Calculated properties

tetragonal RhNi<sub>3</sub>Al<sub>4</sub> (P4/mmm, tetragonal); rev-vdW-DF2; volume 12.3 Å³ per atom
orthorhombic BaPb<sub>2</sub>Hf<sub>3</sub>O<sub>9</sub> (Cmmm, orthorhombic); LDA (remark: doubtful: it includes the strain energy of another functional's geometry); formation energy -3.21 eV per atom
tetragonal Ag<sub>5</sub>Au<sub>2</sub> (I4/mmm, tetragonal), +1% biaxial strain in the (100) plane; EAM (force field); energy relative to the unstrained cell 1.628 meV/atom; mean in-plane stress, positive in tension 1.506 GPa
monoclinic MnGeO<sub>4</sub> (C2/m, monoclinic); HSE; computed band gap 3.22 eV
C54 TiGe2 (Fddd); r²SCAN+SOC; volume 15.8 Å³ per atom [measured: volume = 15.97 Å³/atom (diffraction)]
Zn4SSe2Te (C222); GGA-PBEsol; computed band gap 1.20 eV
monoclinic Sn<sub>2</sub>Hg<sub>3</sub>Se<sub>2</sub>Te<sub>3</sub> (C2/m, monoclinic); LDA (remark: doubtful: it includes the strain energy of another functional's geometry); formation energy -0.26 eV per atom
C16H4Cl4N4 (P-1), at 1.5 GPa; CHGNet 0.3.0+D3(BJ) (machine-learned potential) (remark: doubtful: it relaxed to a cell whose proportions differ from the given one's by over 8%); volume 10.8 Å³ per atom [measured: C16H4Cl4N4 (P-1) at ambient pressure: volume = 12.89 Å³/atom (296 K, diffraction)]
cubic PtAsS (P2<sub>1</sub>3, cubic); LAK; density of states within about 0.4 eV of the Fermi level 0.455 states/eV per atom
C11H15AuCl2N2O2 (P1); HSE06+D3(BJ); computed smallest direct gap 2.787 eV; hole mass (harmonic mean over directions) 4.042 m_e
Ti2Cr2N3 (I4/mmm), +6.75% shear strain between [110] and [001]; GGA-PBEsol; computed band gap 0.00 eV
trigonal Ga<sub>2</sub>Al<sub>4</sub>AsBi<sub>5</sub> (P3m1, trigonal); GAM; volume 33.6 Å³ per atom